Calculated properties

Crystal	Space group	Case	Functional	Remark	Result	experimental value
Ge$_3$N$_2$O$_3$	No. 36	-	r2SCAN	-	volume 11 Å3/atom	-
GeHgSe(1 1 $\bar{1}$) slab	No. 11	-	r2SCAN+rVV10	perhaps lowered by a distortion	γ$_{surf}$ 0.4 J/m2	-
C$_4$MoSc$_2$V(10$\bar{1}$2) slab	No. 194	-	PBEsol	-	γ$_{surf}$ 2.3 J/m2	-
BiLi$_8$Na$_4$Sn$_3$	No. 221	-	r2SCAN	-	magnetization M 0.0 μB/atom	-
B$_3$NSc$_3$	No. 63	-	PBEsol	-	magnetization M 0.0 μB/atom	-
GeP$_2$Se$_2$Zn$_3$	No. 115	bands: hse06, direction: fastest, kelvin: 300, field: 100, length: 50	ensemble Monte Carlo (on r2SCAN's valleys corrected by HSE06)	-	electron mobility parallel to the electric field (Monte Carlo) 1100 cm2/V·s	-
InGaTeSe	R3m	donors: 5, acceptors: 5, bias: 0.3	HSE06 with spin-orbit coupling	-	calculated minimum direct gap minus fundamental gap 0.00 eV; DOS effective mass of electrons in the n region 0.19 m_0	-
ScHfB4	C2/m	-	r2SCAN	-	bulk resistivity at room temperature 9 uOhm cm	-
Zr3Te4Se2	C2/m	-	r2SCAN+D4	-	formation enthalpy -1.2 eV atom⁻¹	-
palladium silicide	No. 139	-	r2SCAN	-	volume 15 Å3/atom	Pd2Si (P-62m): volume = 13.94 Å³/atom (diffraction)
Ge$_2$Te$_3$	No. 166	spin-orbit: if heavy	Eliashberg theory (on r2SCAN's linear response, with PBEsol's spin-orbit correction)	-	isotropic Migdal–Eliashberg critical temperature 5.2 K; anisotropic Migdal–Eliashberg critical temperature T$_c$ (r²SCAN, SOC-corrected where applicable) 5.4 K; electron-phonon coupling strength 1.03; logarithmic moment ω$_{log}$ of the Eliashberg spectral function at the r2SCAN level, after any spin-orbit correction 7.2 meV; γ (r2SCAN, with SOC correction if any) 14.55 mJ/(mol K²); clean-limit λ$_L$ (r2SCAN, SOC-corrected where applicable) 72 nm	-
ordered BeGe$_{0.5}$Si$_{0.5}$N$_2$	No. 121	temperature: 300	r2SCAN	-	lattice thermal conductivity κ$_L$ in the c direction at 300 K from the phonon BTE with the r2SCAN functional 82.03 W/(m·K)	-